Calculated properties

At the MACE-MPA-0+D3(BJ) (machine-learned potential) level, As2S3 (C2/m) shows a cell volume per atom of 21.8 Å³ per atom. Measurements on As2S3 (P21/c) find a volume of 23.38 Å³/atom (diffraction). According to PBEsol, indium monotelluride (InTe) (I4/mcm, #140) (+2% (001) biaxial strain) has a cell volume per atom of 31.5 Å³ per atom. In the lab, unstrained InTe (Fm-3m) shows a volume of 29.22 Å³/atom (diffraction). According to PBE, CsLaNF (R3m, #160) (uniaxial strain ∥ [11$\bar{2}$0]: +1.5%) has a cell volume per atom of 23.2 Å³ per atom. According to PBE+U, LiPbCr$_{2}$F$_{9}$ (C2/c, #15) has a cell volume per atom of 13.6 Å³ per atom. At the PBE+U level, Au4MnWO6 (P-1) shows a cell volume per atom of 16.9 Å³ per atom. At the PBE level, B1 rubidium iodide shows a cell volume per atom of 52.5 Å³ per atom. Measurements on it find a volume of 49.47 Å³/atom (diffraction). At the PET-OMAD-S (machine-learned potential) level, ScInO$_{3}$ (R32, #155) shows a cell volume per atom of 12.2 Å³ per atom. According to PBE+D3(BJ), InGaSSe (P$\bar{6}$m2, #187) (+0.75% (0001) biaxial strain) has a cell volume per atom of 25.5 Å³ per atom. According to PET-OMat-S (machine-learned potential), delafossite AgAlO2 (R-3m) (-3.6% uniaxial strain along [0001]) has a cell volume per atom of 11.1 Å³ per atom. In the lab, unstrained AgAlO2 (P63/mmc) shows a volume of 11.09 Å³/atom (diffraction). According to PBEsol, MgAg2Cd (Fm-3m) has a cell volume per atom of 17.8 Å³ per atom. When it is measured, the volume is 18.29 Å³/atom (diffraction). According to PBE, NiTeSe (P3m1, #156) (uniaxial strain ∥ [0001]: -1%) has a cell volume per atom of 21.1 Å³ per atom. At the PBE level, ZrSi$_{2}$N$_{4}$ (Pm, #6) shows a cell volume per atom of 12.4 Å³ per atom. At the AM05 level, rock-salt cadmium telluride shows a cell volume per atom of 27.3 Å³ per atom. In experiments on CdTe (F-43m), the volume is 34.01 Å³/atom (diffraction). At the MACE-MPA-0 (machine-learned potential) level, Zn$_{4}$ZrSb$_{2}$As$_{2}$ (P4/mmm, #123) shows a cell volume per atom of 22.8 Å³ per atom. At the PBEsol level, strontium chloride (SrCl$_{2}$) (Pnnm, #58) shows a cell volume per atom of 32.5 Å³ per atom. Experimentally, SrCl2 (Fm-3m) has a volume of 28.30 Å³/atom (diffraction). At the vdW-DF2 level, BaSrHfPbO$_{6}$ (Pmm2, #25) shows a cell volume per atom of 16.4 Å³ per atom. According to PBEsol, chalcopyrite copper indium sulfide has a cell volume per atom of 20.8 Å³ per atom. In experiments on it, the volume is 21.22 Å³/atom (diffraction). At the PBE+D4 level, SiC (P-6m2) shows a cell volume per atom of 8.9 Å³ per atom. Experimentally, SiC (R3m) has a volume of 10.35 Å³/atom (diffraction). At the PBEsol level, W$_{2}$Mo$_{3}$ (Fmmm, #69) shows a cell volume per atom of 15.5 Å³ per atom. At the PET-OMAD-S (machine-learned potential) level, BST50 (BaSrTi$_{2}$O$_{6}$) (Amm2, #38) (uniaxial strain ∥ [010]: -1.5%) shows a cell volume per atom of 12.2 Å³ per atom. According to PET-OMAD-S (machine-learned potential), Li$_{2}$TaSbO$_{6}$ (R$\bar{3}$, #148) has a cell volume per atom of 10.5 Å³ per atom. According to PBE, BaTiO$_{2}$S (Pmm2, #25) has a cell volume per atom of 18.3 Å³ per atom. According to SevenNet-l3i5 (machine-learned potential), TiSn3S8 (R-3m) (+1.5% biaxial strain in the (0001) plane) has a cell volume per atom of 24.0 Å³ per atom. At the GFN1-xTB (tight binding) level, NbW3S7Se (P3m1) (+1.6% uniaxial strain along [11-20]) shows a cell volume per atom of 17.3 Å³ per atom.